{"formula": "NaFeVO4", "sg": "Pc", "xc": "r2SCAN+U", "calculated band gap [eV]": 1.38}
{"formula": "BaTiO3", "sg": "P21/c", "xc": "r²SCAN", "calculated band gap [eV]": 2.56, "experiment": "BaTiO3 (P4mm): band gap = 3.1 eV (powder, diffuse reflectance)"}